{"formula": "Al2Cu3RhHf2", "sg": "P3m1", "xc": "PET-OMat-S (machine-learned potential)", "V/N [Å³ per atom]": 16}
{"formula": "Sn2Pb3Se2Te3", "sg": "Imm2", "xc": "PBEsol", "V/N [Å³ per atom]": 31}
{"formula": "NiZrGe2", "sg": "P4/nmm", "xc": "MACE-MPA-0 (machine-learned potential)", "V/N [Å³ per atom]": 16}
{"formula": "Cu4Ni2SiGeO10", "sg": "Cm", "case": "+0.75% uniaxial strain along [001]", "xc": "r2SCAN", "V/N [Å³ per atom]": 11}
{"formula": "MoSr3O6", "sg": "C2/m", "case": "at 20 GPa", "xc": "CHGNet 0.3.0 (machine-learned potential)", "V/N [Å³ per atom]": 13}
{"formula": "Cu", "sg": "Fm-3m", "xc": "PBEsol", "V/N [Å³ per atom]": 11, "measured": "volume 11.81 Å³/atom (diffraction)"}
{"formula": "Ni4CoSi10", "sg": "C2/m", "xc": "r2SCAN", "V/N [Å³ per atom]": 13}
{"formula": "Sn2MoS2Se4", "sg": "P3m1", "case": "at 3 GPa", "xc": "r2SCAN+rVV10", "V/N [Å³ per atom]": 22}
{"formula": "V3Pd2Pt", "sg": "P4/mmm", "case": "+0.8% uniaxial strain along [110]", "xc": "PBEsol", "V/N [Å³ per atom]": 14}
{"formula": "Bi2FeY6", "sg": "P-62m", "xc": "PBEsol", "V/N [Å³ per atom]": 27}
{"formula": "C11H24Cl6Ga2Te2", "sg": "P-1", "xc": "PET-MAD-S 1.6+D3(BJ) (machine-learned potential)", "V/N [Å³ per atom]": 13}
{"formula": "Hg2BeSSe2", "sg": "Cmc2_1", "xc": "r2SCAN", "V/N [Å³ per atom]": 23}
{"formula": "PbBe3S4", "sg": "P-43m", "xc": "r2SCAN", "V/N [Å³ per atom]": 19}
{"formula": "SnZnNi6", "sg": "P-6m2", "xc": "MACE-MPA-0 (machine-learned potential)", "V/N [Å³ per atom]": 12}
{"formula": "ZnBeTe2", "sg": "I-42d", "xc": "HSE06", "V/N [Å³ per atom]": 25}
{"formula": "CH4N2Se", "sg": "P21212", "case": "at 3 GPa", "xc": "PET-OMat-S+D3(BJ) (machine-learned potential)", "V/N [Å³ per atom]": 10}
{"formula": "RbKZnTe", "sg": "F-43m", "xc": "HSE06", "V/N [Å³ per atom]": 38}
{"formula": "PdTe5", "sg": "C2/m", "xc": "PBEsol", "remark": "doubtful: it relaxed to a cell whose proportions differ from the given one's by over 8%", "V/N [Å³ per atom]": 27}
{"formula": "Pt2TiS3Se3", "sg": "P3m1", "xc": "HSE06+D3", "V/N [Å³ per atom]": 21}
{"formula": "AgLi3I4", "sg": "Amm2", "xc": "PET-OMat-S (machine-learned potential)", "V/N [Å³ per atom]": 34}
{"formula": "monoclinic perovskite MnBiO3", "sg": "C2/c", "case": "spins alternating (100) planes", "xc": "PBEsol", "V/N [Å³ per atom]": 12}
{"formula": "rock-salt NbC", "sg": "Fm-3m", "xc": "MS-PBEl", "V/N [Å³ per atom]": 11, "measured": "volume 11.16 Å³/atom (diffraction)"}
{"formula": "GaCo3La2", "sg": "R-3m", "xc": "PBEsol", "V/N [Å³ per atom]": 16}
{"formula": "GeBi2Se2Te2", "sg": "R-3m", "case": "at 6 GPa", "xc": "r2SCAN", "V/N [Å³ per atom]": 26}